With DFT (PBE), we obtain for AlGaBP3 (Pm) a conduction-band effective mass of 0.48 m₀.
Calculations on Zn2InGaAl2O8 (C2/m) with PBE+D3(BJ) (remark: doubtful: it includes the strain energy of another functional's geometry) yield an energy of mixing ΔE_mix (reference states: ZnInAlO4 and ZnGaAlO4, both in space group Imma) of 6.179 meV per atom.
Calculations on the (110) face of YCaAsS (#123) (8.5 Å film) with SevenNet-l3i5 (machine-learned potential) yield a specific surface energy of 0.5 J/m2.
Calculations on an isolated sheet of Sc2SeTe2 (#166) (3 layers) with DFT (LDA) yield a WF of 5.4 eV.
Calculations on the (11-20) face of wurtzite ZnS (#186) (3.8 Å film) with DFT (PBE) yield a mean NN distance of 2.264 angstrom, a slab thickness between the outermost nuclei of 2.165 angstrom and a closest atom–atom distance of 2.264 angstrom.
Calculations on rocksalt YAs (#225) with WC yield a density of states within about 0.2 eV of the Fermi energy of 0.114 states/eV per atom.
Calculations on an As-on-Si substitution in Ge2Si (#11) (1 in 8) with rVV10 (remark: doubtful: it includes the strain energy of another functional's geometry) yield a substitution energy of 0.3 eV.
Calculations on neutral Li in an interstitial position in schafarzikite-type ZnSb2O4 (28-atom cell, from the pure elements) with DFT (PBE) yield a formation energy E_f of 0.1 eV.
Calculations on GaInS3 (#161) with DFT (PBEsol) yield an incompressibility of 82 GPa.
Calculations on the (100) surface of TaNiAl2 (I-4m2) (5.7 Å film) with DFT (LDA) (remark: doubtful: it includes the strain energy of another functional's geometry) yield a specific surface energy of 2.4 J/m2.
Calculations on a neutral Ge vacancy in alpha-quartz GeO2 (27-atom cell, Ge-rich) with DFT (r2SCAN) (remark: doubtful: it includes the strain energy of another functional's geometry) yield a formation energy E_f of 12.0 eV.
Calculations on neutral O in an interstitial position in MoTiS2Se2 (#187) (24-atom cell) with GFN1-xTB (tight binding) (remark: doubtful: the average over energy may be far from the value at the Fermi level itself, and can even change the other way) yield a density of states within about 0.4 eV of the Fermi energy of 0.565 states/eV per atom.
With DFT (PBEsol), we obtain for the (11-20) face of MoTaCN (#187) (5.4 Å film) a specific surface energy of 1.2 J/m2.
Calculations on the (10-10) face of wurtzite AlN (10.8 Å film) with PET-OMat-S (machine-learned potential) yield a specific surface energy of 2.2 J/m2.
With DFT (r2SCAN), we obtain for a neutral Zn vacancy (site 2 of 3) in Mg2Zn3S5 (Cm) (30-atom cell) a total magnetization of the cell of 2 Bohr magnetons and a highest spin moment of any atom of 0.317 Bohr magnetons.
With DFT (PBEsol), we obtain for InGa3N4 (P3m1) a mean atomic volume of 12 Å^3/atom.
With DFT (LDA), we obtain for a sheet of WSeTe (P63mc) (1 layer) a conduction-band effective mass of 0.36 m₀.
Calculations on a neutral O vacancy (site 3 of 3) in Sn3GeO8 (Immm) (24-atom cell, from the pure elements) with DFT (PBEsol) yield a formation energy E_f of 3.9 eV.
With DFT (PBE), we obtain for Al2Ga3PSb4 (#8) a mean atomic volume of 28 Å^3/atom.
Calculations on rocksalt MgS with PW91 yield a calculated min. direct gap of 3.772 eV.
With DFT (PBE), we obtain for the (110) face of rocksalt ZrN (#225) (16.3 Å film) a specific surface energy of 2.5 J/m2.
With r2SCAN+D4, we obtain for the (11-20) face of ZnHgTe2 (#160) (4.4 Å film) a calculated min. direct gap of 2.012 eV.
Calculations on a S-on-O substitution in Zr3O (#182) (1 in 6) with rSCAN yield a density of states within about 0.4 eV of the Fermi energy of 0.641 states/eV per atom.
Calculations on the (001) face of low cristobalite (SiO2) (7.0 Å film) with HSE06@PBE yield a calculated min. direct gap of 5.550 eV. When bulk SiO2 (P42/mnm) is measured, the optical gap is 8.75 eV (single crystal, 290 K, optical absorption threshold).